compound	symmetry	theory	result	experimental value
B33 AlZr	-	PBEsol	magnetic moment per atom 0.0 μB per atom	-
paramontroseite vanadium dioxide	-	r2SCAN	volume 11 A^3/atom	volume = 11.21 Å³/atom (diffraction)
Si₂O₃Br₂	Cmcm, No. 63	r2SCAN+rVV10	volume 24 A^3/atom	-
LiCl·H₂O	Cmcm, No. 63	DD-r2SCANH	lowest direct band-to-band transition energy minus band gap in DD-r2SCANH 0.02 eV	-
LaIrSe3	Pnma	r2SCAN	modulus of rigidity 40 GPa; elastic modulus 103 GPa	-
potassium tantalate	Pm3̄m, No. 221	HSE06	theoretical energy gap 3.6 eV	band gap = 3.6 eV (perovskite)
Zn₃Zr	P6₃/mmc, No. 194	r2SCAN	enthalpy of formation -0.3 eV per atom	-
Ca2CrAs2	Ibam	r2SCAN	enthalpy of formation -1.0 eV per atom	-
Fe₇Ti	Im3̄m, No. 229	r2SCAN	enthalpy of formation -0.1 eV per atom	-
Ba₂AsP₅	P1, No. 1	HSE06	theoretical energy gap 1.1 eV	-
TcMnI₆	P312, No. 149	r2SCAN+U+rVV10	D_calc 5.27 g/cm³; formation energy with respect to competing phases -3 meV/atom	-
Sc₂CuNaS₄	R3m, No. 160	HSE06	theoretical energy gap 1.9 eV	-